Calculated properties

Experimentally, unstrained BaZr0.5Sn0.5O3 (alloy, Pm-3m) has a band gap of 4.2 eV (UV-vis diffuse reflectance at room temperature). When Ba2ZrSnO6 (barium zirconium tin oxide) (No. 123) (under biaxial strain of +0.5% in the (001) plane) is calculated with HSE06@PBE, the calculated lowest direct band-gap energy E_dir is 4.237 eV.
When inverse Heusler Fe2NiSi is calculated with PET-OMat-S (machine-learned potential), the V/N is 11.2 Å3/atom.
We ran DFT-r2SCAN on YHf2TaO8 (yttrium hafnium tantalum oxide) (No. 82) and found that its heat of formation is -3.69 eV per atom.
We ran DFT (LDA) on a sheet of ordered Hf0.5Ti0.5S2 (constrained to the HfTiSe4 lattice) and found that its VBM depth below vacuum is 6.57 eV.
When WMoS3Te (No. 156) (under biaxial strain of -3% in the (0001) plane) is calculated with PBE+D3(BJ), the average electron effective mass is 0.47 mₑ.
When the Nb-W-Al compound NbWAl6 (No. 123) (at a pressure of 16 GPa) is calculated with optB86b-vdW, the average DOS within approximately ±0.2 eV of the Fermi level is 0.408 states/eV per atom.
We ran PET-OMat-S (machine-learned potential) on HfZr2TiN4 (hafnium zirconium titanium nitride) (No. 25) and found that its V/N is 11.4 Å3/atom.
When HfZr3N4 (Cmmm) (+1.12% shear strain between [100] and [001]) is calculated with DFT-PBEsol, the average DOS within approximately ±0.2 eV of the Fermi level is 0.331 states/eV per atom, the energy relative to the unstrained structure is 1.105 meV/atom and the σ_shear is 2.720 GPa.
When ordered Hf0.75Zr0.25S2 (No. 12) is calculated with DFT-PBE, the calculated lowest direct band-gap energy E_dir is 0.447 eV.
When Si3N4 (γ, spinel, Fd-3m) is measured, the band gap is 5.05 eV. When beta-trisilicon tetranitride (P63 starting geometry) is calculated with PBE+D3, the calculated lowest direct band-gap energy E_dir is 4.381 eV.
In experiments on MgO (Fm-3m), the band gap is 7.77 eV. We ran DFT-r2SCAN on B1 magnesium monoxide and found that its calculated E_gap is 5.86 eV.
Measurements on FePd3 (Pm-3m) find an ordered moment of 3 μB (for Fe, neutron diffraction). We ran DFT-r2SCAN on L12 FePd3 and found that its average DOS within approximately ±0.2 eV of the Fermi level is 0.617 states/eV per atom, its average v_F is 3.882 10⁵ m/s, its near-E_F spin polarization is -48.93 % and its max. atomic spin moment m_s is 3.506 Bohr magnetons.
When the Mg-Ag-Hg-Sn compound MgAgHgSn (No. 216) is calculated with DFT-PBEsol, the V/N is 21.1 Å3/atom.
When Co2OSeI2 (P4mm) is calculated with DFT-PBE, the magnetization M is 0.30 μB/atom.
When InGa5As6 (indium gallium arsenide) (No. 156) (uniaxially strained by -1% along [0001]) is calculated with DFT-PBEsol, the length of lattice vector a is 4.042 Å, the unit-cell parameter c is 19.84 Å, the theoretical density is 5.399 g/cc, the average distance from each atom to its closest neighbor is 2.457 Å, the shortest As–neighbor distance in the first coordination shell is 2.433 Å and the maximum distance from As to its first-shell neighbors is 2.614 Å.
When a sheet of CoBr2 (+1.6% uniaxial strain along a shortest lattice vector) is calculated with DFT-PBEsol, the workfunction is 5.69 eV.
We ran DFT-r2SCAN on BaPbHfZrO6 (No. 47) (remark: doubtful) and found that its average electron effective mass is 0.65 mₑ.
When GeSi3 (P3m1) (+1.2% biaxial strain in the (0001) plane) is calculated with Tersoff (force field), the energy relative to the unstrained structure is 3.780 meV/atom and the mean biaxial stress (tension positive) is 2.407 GPa.
When MgMnSSe (No. 160) is calculated with DFT-PBEsol (remark: not the ground state), the V/N is 18.4 Å3/atom.
We ran DFT-PBE on CoNi4Si10 (cobalt nickel silicide) (No. 166) (at a pressure of 9 GPa) and found that its V/N is 12.7 Å3/atom.
When Ta4WN5 (tantalum tungsten nitride) (No. 187) is calculated with DFT-r2SCAN, the heat of formation is -1.10 eV per atom.
When ordered Mg0.5Cd0.5F2 (No. 65) (under biaxial strain of +3% in the (010) plane) is calculated with DFT-PBEsol, the length of lattice vector a is 7.164 Å, the cell parameter along the b axis is 6.878 Å, the unit-cell parameter c is 3.338 Å, the theoretical density is 4.294 g/cc, the average distance from each atom to its closest neighbor is 2.081 Å and the shortest Mg–neighbor distance in the first coordination shell is 2.044 Å.
When Al3PAs2 (No. 156) (under biaxial strain of +0.5% in the (0001) plane) is calculated with GFN1-xTB (tight binding), the V/N is 21.7 Å3/atom.
When InAlAsP (Pmn21) is calculated with DFT-PBEsol, the bulk modulus B_0 is 70 GPa.
We ran DFT-r2SCAN on CdCrGeO5 (No. 15) and found that its magnetization M is 0.25 μB/atom.
When InAs2AlN4 (No. 115) is calculated with DFT-PBE, the average DOS within approximately ±0.2 eV of the Fermi level is 0.291 states/eV per atom.
We ran DFT-PBE on the Nb-Re compound NbRe2 (No. 139) and found that its heat of formation is -0.02 eV per atom.
We ran DFT-r2SCAN on the Fe-Ga compound FeGa2 (No. 123) and found that its magnetization M is 0.78 μB/atom.
When the Mn-Fe-Pd-Ni compound MnFePdNi5 (No. 38) is calculated with PET-OMat-S (machine-learned potential), the min. optical phonon freq. at Γ (imag. as negative) is 131.2 cm^-1.
As measured, unstrained Fe3N (P6322) has a net moment of 1.5 μB/atom. We ran DFT-PBEsol on Fe3N (P6322) (+1% biaxial strain in the (11-20) plane) and found that its magnetization M is 1.47 μB/atom.
In experiments on unstrained Sr2MnO4 (I4/mmm), the volume is 12.80 Å³/atom (diffraction). We ran DFT-PBEsol on Ruddlesden-Popper Sr2MnO4 (uniaxially strained by +1% along [110]) and found that its V/N is 12.6 Å3/atom.
When B2 IrAl is calculated with DFT-r2SCAN, the bulk modulus B_0 is 254 GPa.